## Sc2S [P4/nmm]
r²SCAN, for the best-conducting or the mean polarisation results
remark: above a zero of ε1 at 2.52 eV that is too damped to count
lowest plasmon excitation energy (polarization-averaged or polarized along the best-conducting direction): 12.54 eV

## Sn5SbTe4 [I4/mmm]
r²SCAN, from the Fermi surface results
⟨ω_p⟩: 3.06 eV

## Zn3In2Te6 [R3]
HSE results
total magnetic moment per atom: 0.00 μ_B/atom

## LiSn2Te3 [P-3m1]
r²SCAN+rVV10 results
density: 6.05 g cm⁻³
energy above the convex hull of competing phases: 14 meV per atom
E_coh per atom: 3.15 eV per atom
total density of states (TDOS) at E_F: 0.42 per eV per atom

## Bi2ZnO5 [Pbca]
r²SCAN with the gap of HSE06, with independent particles results
extinction coefficient κ of the film at a wavelength of 365 nm: 0.75
index of refraction of the film at 365 nm: 2.41

## ordered BeGeSb1.5P0.5 [C2]
r²SCAN+rVV10 results
formation enthalpy: -0.04 eV per atom

## Er2Sc3S6 [C2/m], (131)-oriented surface
r²SCAN results
surface energy per unit area: 0.65 J/m²

## MgGe2O3 [Pnma]
r²SCAN results
formation enthalpy: -1.72 eV per atom

## ordered Mg0.6Hg0.4Se [I-4m2]
AMSET (on HSE06's bands) results
μ_n (photodiode): 143.6 cm²/Vs
μ_p in the photodiode: 9.5 cm²/Vs

## wakefieldite (YVO4)
DD-RSH-CAM with spin-orbit coupling results
calculated difference between the lowest direct and fundamental band gaps (E_dir − E_g) in DD-RSH-CAM: 0.00 eV

## monoclinic FePO4
r²SCAN+U results
bulk modulus K: 59 GPa
lab value: FePO4 (P3121): bulk modulus = 24.2 GPa (high-pressure neutron powder diffraction)

## Si2Te [Cmcm]
r²SCAN+rVV10 results
bulk modulus K: 38 GPa